crystal  space group  case  measured  method  calculated band gap [eV]
Au2CdTe2  P21/m  -  -  HSE06 hybrid DFT  0.0
Ga3Se2S  P3m1  -1.5% (0001) biaxial strain  -  PBEsol+D3(BJ)  1.0
K2Mn2STeSe  Cm  -  -  HSE06 hybrid DFT  2.3
Hf3SiO  Cmcm  P = 6 GPa  -  v2-sregTM  0.0
BAl6P2As5  Imm2  +0.5% (001) biaxial strain  -  HSE06 hybrid DFT  1.4
Sn7S2Se2Te3  R-3m  -2.4% (0001) biaxial strain  -  DFT-LDA  0.0
La12CoAuIn4  P-62m  -  -  HSE06 hybrid DFT  0.0
CoPt  Pmma  P = 20 GPa  CoPt (P4/mmm) at ambient pressure: band gap 0 eV (metallic, no gap)  HSE06 hybrid DFT  0.0
Cl  Cmce  P = 6 GPa  -  GW (G₀W₀@HSE06)  5.6
NiAs-type AlAs  P63/mmc  -  AlAs (F-43m): band gap 2.16 eV  MS2  0.0
Ti2NbAl  P4/mmm  -  -  mBEEF  0.0
NbP2  C2/m  -  -  HSE03  0.0
Y2FeCoGe4  C2  -  -  DFT (PBEsol)  0.0
C6H8B2O4  P-1  -  -  DD-PBE0  5.8
W5Rh  P4/mmm  -  -  PBEsol+DMFT  0.0
CoCrRhSe4  Cm  spins 120° spiral  -  HSE06 hybrid DFT  0.0
YLuAu4O8  I-4  fixed YLuCu4O8 cell  -  optPBE-vdW  0.0
HfCoSi  Pnma  -1.2% (001) biaxial strain  -  BLYP  0.0
C10H4Cl4N2O2  C2/c  P = 1.5 GPa  -  HSE06+D3(BJ)  3.5
Cd2SeTe  P4/nmm  -  -  DFT-LDA  0.0
SrNiSO6  P312  +0.5% (0001) biaxial strain  -  Hartree-Fock  11.4
HfTa3W4  P4/mmm  -  -  BLYP  0.0
FePt2Ni  P4/mmm  -0.75% (001) biaxial strain  -  HISS  0.0
Pt2NiSi3  R3m  -3% (11-20) biaxial strain  -  r2SCAN meta-GGA  0.0